## InS (Pnnm), -0.8% biaxial strain in the (001) plane
r²SCAN results
cell volume per atom: 25 Å³/atom
expt.: unstrained InS (Pnnm): volume 23.29 Å³/atom (diffraction)

## ZnWO4 (I41/a)
HSE results
calculated direct band gap: 3.995 eV

## Fr2MnI4Cl2 (I4/mmm)
LAK results
remark: doubtful: it includes the strain energy of another functional's geometry
ΔEf: -1.4 eV/atom

## In4PSb3 (R3m)
GGA-PBEsol results
remark: without LO-TO splitting
highest-frequency Γ mode without LO–TO splitting: 291 1/cm

## MgB2C2 (Pnnm)
GGA-PBEsol results
ΔEf: -0.2 eV/atom

## MgCuN (P42/mmc)
HSE results
calculated VBM–CBM gap: 0.8 eV

## K2PdF3Cl (Amm2)
r2SCAN+D3(BJ)-ATM results
cell volume per atom: 19 Å³/atom

## GaAl3N4 (P-43m), +1.5% (001) biaxial strain, out-of-plane dimension fixed
GW (G0W0 from r2SCAN) results
calculated VBM–CBM gap: 4.9 eV
expt.: Al0.75Ga0.25N (alloy, wurtzite, P63mc): band gap 5.25 eV (film, 300 K, deep-UV photoluminescence)

## MgZnY4Sc2N2 (I4/mmm)
SevenNet-l3i5 (machine-learned potential) results
ΔEf: -0.9 eV/atom

## Rb2MgI4 (I4/mmm)
r²SCAN results
ΔEf: -1.6 eV/atom

## Nb3S3SeTe2 (Cm)
r2SCAN+D3(BJ) results
cell volume per atom: 23 Å³/atom

## La2AgAu (Amm2)
GGA-PBEsol results
bulk modulus B0: 63 GPa

## V6C3N2 (C2/m)
r²SCAN results
V-site bond length averaged over the 5 nearest neighbours: 2.037 Å

## MgIn3 (Fmmm)
r²SCAN results
cell volume per atom: 24 Å³/atom

## Ga4Al3N7 (R3m)
r²SCAN results
cell volume per atom: 11 Å³/atom

## VHfS3Se (P3m1)
r2SCAN+rVV10+SOC results
near-Fermi-level density of states (DOS, window half-width ≈ 0.2 eV): 0.256 states/eV per atom
maximum spin magnetic moment on a single atom: 1.339 μB
magnitude of the largest atomic orbital magnetic moment: 0.023 μB

## ZnHg3Te4 (R3m)
MACE-MPA-0 (machine-learned potential) results
remark: without LO-TO splitting
highest-frequency Γ mode without LO–TO splitting: 159 1/cm

## Sr2MgAl (P4mm)
r²SCAN results
remark: without LO-TO splitting
highest-frequency Γ mode without LO–TO splitting: 204 1/cm

## Y2VPO8 (I-4m2)
TPSSh results
calculated VBM–CBM gap: 4.0 eV

## H4SnNI3 (R3)
HSE results
calculated direct band gap: 2.498 eV

## LaHfN2I (P21/m), at p = 2 GPa
HSE results
calculated VBM–CBM gap: 2.8 eV

## Zr5W (C2/m)
HISS results
cell volume per atom: 22 Å³/atom

## Mg2YFe2 (I4/mmm)
HSE results
remark: doubtful
cell volume per atom: 21 Å³/atom

## In2AlAs2Sb (P3m1)
HSE results
remark: without LO-TO splitting
highest-frequency Γ mode without LO–TO splitting: 324 1/cm

## InGa3As3N (Pm)
r²SCAN results
highest phonon frequency at q = 0 for the cell used in the calculation: 561.2 1/cm
ΔE_mix vs. Pm InGa3As4 and Pm InGa3N4: 88.72 meV per atom

## chalcopyrite MgSiP2
HSEsol results
calculated VBM–CBM gap: 1.9 eV
expt.: band gap 2.34 eV (chalcopyrite, UV-vis-NIR transmittance)

## Mg3SSe2 (Immm), at p = 2.5 GPa
PET-MAD-S 1.6 (machine-learned potential) results
average lattice thermal conductivity at room temperature: 7.566 W m⁻¹ K⁻¹
mean phonon thermal conductivity κph at room temperature, excluding phonon-isotope scattering: 7.755 W m⁻¹ K⁻¹

## ScPtZn2 (Fm-3m)
optB88-vdW results
near-Fermi-level density of states (DOS, window half-width ≈ 0.2 eV): 0.363 states/eV per atom
mean Fermi velocity ⟨vF⟩: 6.405 10⁵ m/s

## Rh6ZnGaSn4 (P6/mmm)
BLYP+SOC results
near-Fermi-level density of states (DOS, window half-width ≈ 0.4 eV): 0.633 states/eV per atom

## MgZn2Se3 (Cm)
PET-MAD-S 1.6 (machine-learned potential) results
aggregate shear-wave velocity VS: 2.289 km s⁻¹
elastic Debye temperature θD: 264.7 K

## MgNb2Ni3 (P4/mmm), biaxial ε∥ = +1.6%, (001) plane
PBEsol+SOC results
calculated VBM–CBM gap: 0.0 eV

## Ag3P11 (Cm)
TM results
calculated VBM–CBM gap: 0.8 eV